First-principles data

Task: estimate the r2SCAN result for SrHfSb2 (R-3m).
Answer: unit-cell parameter a 4.288 Å, c-axis lattice parameter 22.67 Å, crystallographic density Dx 7.033 g/cc, mean NN distance 3.034 Å and average distance d_avg from Sr to the 6 nearest atoms 3.300 Å

Q: What does r2SCAN give for Mg substituting for Li in LiRuO3 (R-3c) (1 in 8)?
A: The unit-cell parameter a is 5.089 Å, the c-axis lattice parameter is 12.98 Å and the relative change in volume per atom is 1.027 %.

Q: What does r2SCAN give for ordered InP0.75Sb0.25 (Pmm2)?
A: The unit-cell parameter a is 4.289 Å, the length of lattice vector b is 8.593 Å and the c-axis lattice parameter is 6.051 Å.

Q: What does r2SCAN give for Ba2PoMnO6 (Fm-3m) (remark: not the ground state)?
A: The unit-cell parameter a is 8.263 Å.

Task: estimate the r2SCAN result for a Sn_In center in WPt6In (P4/mmm) (substituted fraction x = 1/4).
Answer: unit-cell parameter a 3.965 Å, c-axis lattice parameter 8.035 Å, average distance from the dopant site to its 12 nearest neighbors 2.865 Å and relative change in volume per atom 0.159 %

When NiWO4 (P2/c) is measured, a = 4.599, b = 5.661, c = 4.907 Å (powder, on the paper's own axes).
Task: estimate the r2SCAN result for NiWO4 (nickel(II) tungstate) (P2/c) (remark: not the ground state).
Answer: unit-cell parameter a 4.583 Å, length of lattice vector b 5.661 Å and c-axis lattice parameter 4.903 Å

Task: estimate the r2SCAN result for Y2C3N6 (P-1).
Answer: unit-cell parameter a 3.775 Å, length of lattice vector b 5.225 Å and c-axis lattice parameter 7.391 Å

Q: What does r2SCAN give for Li substituting for Ag in AgAlO2 (Pna21) (1 in 8)?
A: The unit-cell parameter a is 5.415 Å, the length of lattice vector b is 6.923 Å, the c-axis lattice parameter is 5.332 Å, the average distance from the dopant site to its 4 nearest neighbors is 2.177 Å and the relative change in volume per atom is -1.889 %.